Computed values

At the PBE+rVV10L level, a (1 1 0)-oriented surface of IrCuAl$_2$ (space group Cmme, orthorhombic) (6.5 Å slab) shows a calculated bandgap of 0.00 eV.

According to RPBE, β-GaN has a calculated bandgap of 1.45 eV. Experiment gives it a band gap of 3.3 eV (cubic).

At the HSE06 level, a (0 0 1)-oriented surface of Mg$_2$ZnO$_3$ (space group Immm, orthorhombic) (9.1 Å slab) shows a calculated bandgap of 2.78 eV.

At the LDA level, a (0 1 0)-oriented surface of Li$_2$TaNbO$_6$ (space group Amm2, orthorhombic) (13.3 Å slab) shows a calculated bandgap of 3.14 eV.

At the WC level, LiZn$_5$ (space group P-62m, hexagonal) shows a calculated bandgap of 0.00 eV.

At the PBE level, the (100) surface of Fe4Ni (space group C2/m) (11.6 Å film) shows a calculated bandgap of 0.00 eV.

At the HSE06@PBE level, a two-dimensional structure of Pt$_4$S$_4$TeSe$_3$ shows a calculated bandgap of 1.89 eV.

At the MS2 level, 2H-SiC (space group P63mc) shows a calculated bandgap of 2.61 eV. When it is measured, the band gap is 3.33 eV (2H, indirect).

According to HSE06, a (0 1 0)-oriented surface of Al$_5$InP$_6$ (space group Cm, monoclinic) (17.6 Å slab) has a calculated bandgap of 1.82 eV.

According to PBE, a (0 1 0)-oriented surface of W$_2$MoSi$_6$ (space group Fmmm, orthorhombic) (3.9 Å slab) has a calculated bandgap of 0.00 eV.

According to HSE06@PBE, SnGeBiSb$_3$Te$_8$ (space group Cm, monoclinic) (remark: doubtful: the step to a band edge, which was taken from another method's bands, may not hold here) has a calculated bandgap of 0.25 eV.

At the PBEsol level, the (11-20) surface of CdHgTe2 (space group P3m1) (6.9 Å film) shows a calculated bandgap of 1.40 eV.

At the PBEsol level, a (0 0 1)-oriented surface of NaBiSe$_2$ (space group Fd-3m, cubic) (15.1 Å slab) shows a calculated bandgap of 1.31 eV.

According to PBEsol, a (1 0 0)-oriented surface of MnFeNi (space group I4mm, tetragonal) (6.1 Å slab) (remark: doubtful) has a calculated bandgap of 0.00 eV.

At the PBEsol level, a (1 1 0)-oriented surface of TaNbW$_3$ (space group I4mm, tetragonal) (6.8 Å slab) shows a calculated bandgap of 0.00 eV.

According to HSE06@PBE, a (10-10)-oriented surface of ordered Si$_{0.5}$Ge$_{0.5}$ (space group R-3m, rhombohedral) (6.9 Å slab, dangling bonds saturated with H) has a calculated bandgap of 2.16 eV. Measurements on Si0.5Ge0.5 (alloy, amorphous) find an optical gap of 1.45 eV (film, hydrogenated a-Si,Ge:H, about 50 at.% Ge, glow discharge, Tauc plot).

According to RPBE, Ge3SSeTe(010) (space group Cm) (6.0 Å slab) has a calculated bandgap of 0.86 eV.

At the MS2 level, Li$_2$MnO$_2$F (space group Cc, monoclinic) shows a calculated bandgap of 0.78 eV.

According to PBE, a (1 0 0)-oriented surface of HgGeSe$_2$ (space group Pmn2$_1$, orthorhombic) (5.9 Å slab) (remark: doubtful) has a calculated bandgap of 0.58 eV.

According to PBEsol, a (10-10)-oriented surface of Tl$_3$InGa$_2$C$_3$ (space group P-62m, hexagonal) (21.4 Å slab) has a calculated bandgap of 0.00 eV.

At the HSE06@PBE level, TlBiTe$_2$ (space group R-3m, rhombohedral) shows a calculated bandgap of 0.49 eV.

At the r2SCAN+D3(BJ) level, ordered Ga$_{0.8}$Al$_{0.2}$Sb (space group R3m, rhombohedral) shows a calculated bandgap of 0.28 eV. Experiment gives Ga0.8Al0.2Sb (alloy, F-43m) a band gap of 0.94 eV (300 K, cast ingot, p-type 8.6e17 to 2.8e18 cm-3, optical).

At the PBE0@PBE level, CdMgZnO$_3$ (space group Cm, monoclinic) shows a calculated bandgap of 3.11 eV.

According to HSE06, a two-dimensional structure of In$_4$Ga$_2$TeSe$_5$ has a calculated bandgap of 2.02 eV.

According to HSE06@PBE, the (110) surface of ZrGeTe4 (space group Cmc21) (3.8 Å film) has a calculated bandgap of 1.99 eV. When bulk ZrGeTe4 (Cmc21) is measured, the band gap is 0.5 eV (photoresponse onset).

At the PBE level, the (001) surface of W2C (space group Pbcn) (5.2 Å film) shows a calculated bandgap of 0.00 eV. When bulk W2C (orthorhombic, Pbcn) is measured, the band gap is 0 eV (metallic, no gap).

According to rev-vdW-DF2, a two-dimensional structure of CdI2-type HfS$_2$ (2-layer stack) has a calculated bandgap of 1.26 eV. Experimentally, bulk HfS2 (P-3m1) has a band gap of 2.02 eV (300 K, transmittance and thermoreflectance).

According to HSE06, TiGeO$_4$ (space group P2$_1$/c, monoclinic) has a calculated bandgap of 3.22 eV.

According to HSE06@PBE, baddeleyite-type HfO$_2$ has a calculated bandgap of 5.86 eV. In experiments on HfO2 (P21/c), the band gap is 5.7 eV (monoclinic).

According to GW (G₀W₀@PBE), ordered Si$_{0.375}$Ge$_{0.625}$ (space group P-43m, cubic) has a calculated bandgap of 0.82 eV.

According to HSE06@PBE, a (1 0 0)-oriented surface of ordered Sn$_{0.5}$Ge$_{0.5}$O$_2$ (space group P-42$_1$m, tetragonal) (4.6 Å slab) has a calculated bandgap of 4.30 eV.

According to HSE06@PBE, a two-dimensional structure of B$_4$N$_3$P (space group R-3m, rhombohedral) (3-layer stack) has a calculated bandgap of 3.86 eV.